At the BLYP level, ScO2 (C2/m) (-1.2% biaxial strain in the (001) plane) (remark: doubtful) shows a reciprocal of the direction-averaged inverse hole effective mass of 2.323 m0.
At the vdW-DF2 level, hexagonal TiPdNiAl (P6̄m2, No. 187) ((101̄0)-plane biaxial strain: +1%) (remark: doubtful: the differences between the cells may be largely numerical noise or rounding) shows an average DOS within approximately ±0.2 eV of the Fermi level of 0.802 states/eV per atom.
At the r2SCAN level, Cu5WSi4 (P4/mmm) (remark: doubtful: the cell is unstable against strain in DFT) shows an elastic constant C11 of 118.6 GPa, an elastic constant C12 of 198.8 GPa, an elastic constant C13 of 116.4 GPa, an elastic constant C33 of 263.8 GPa and an elastic constant C44 of 32.51 GPa.
At the r2SCAN+D3(BJ) level, AlSeCl7 (P1) shows a formation energy per atom of -1.09 eV/atom.
According to PBEsol+SOC, SmCsSe2 (R-3m) has a calculated E_gap of 0.00 eV.
According to rVV10, HfZrTi2V2Ru2 (P-4m2) (remark: not the ground state) has an average DOS within approximately ±0.2 eV of the Fermi level of 1.234 states/eV per atom, a spin polarization near the Fermi level of -30.48 % and a max. atomic spin moment ms of 1.496 μ_B.
According to r2SCAN, monoclinic SrCa₅Pt₃Li₃ (Cm, No. 8) has a volume per atom of 28.5 Å^3/atom.
At the PET-OMat-S (machine-learned potential) level, trigonal Nb₁₀Si₆C (P3̄1m, No. 162) shows a bulk modulus K of 187 GPa.
At the LDA level, orthorhombic W₂Pd₂AgAu (Imma, No. 74) (12 GPa) shows an average DOS within approximately ±0.4 eV of the Fermi level of 0.444 states/eV per atom.
At the r2SCAN level, orthorhombic ordered Cd₀.₆Hg₀.₄S (Imm2, No. 44) shows a reciprocal of the direction-averaged inverse hole effective mass of 0.244 m0, a Hill shear modulus of 16.03 GPa, an E_Hill of 44.15 GPa, a νH of 0.377 and a speed of sound (longitudinal, polycrystalline) of 3.745 km/s.
According to AM05+SOC, B2 YSb (remark: doubtful) has an average vF of 3.094 10⁵ m/s.
According to PBEsol, cubic Cr₆InSi (Pm3̄, No. 200) ((001)-plane biaxial strain: -1%) has an average DOS within approximately ±0.2 eV of the Fermi level of 0.616 states/eV per atom, a strain energy of 3.638 meV per atom and an average in-plane stress (tensile positive) of -4.691 GPa.
According to r2SCAN+D4, monoclinic C₇H₄Cl₂O (P2₁, No. 4) ((001)-plane biaxial strain: -3%) has an electron effective mass of 3.67 m0.
At the PBEsol level, hexagonal NbB₂ (P6₃/mmc, No. 194) shows an average DOS within approximately ±0.4 eV of the Fermi level of 0.121 states/eV per atom, an E_Hill of 538.9 GPa, an elastic constant C11 of 548.5 GPa, an elastic constant C13 of 141.3 GPa, an elastic constant C33 of 626.5 GPa and an elastic constant C44 of 245.0 GPa. In experiments on NbB2 (P6/mmm), the Young's modulus is 630 GPa.
At the HSE06 level, orthorhombic VPd₂ (Immm, No. 71) shows a volume per atom of 14.0 Å^3/atom. When it is measured, the volume is 14.18 Å³/atom (diffraction).
At the PBEsol level, trigonal LaSrZn₂Sn₂ (P3̄m1, No. 164) shows a volume per atom of 26.4 Å^3/atom.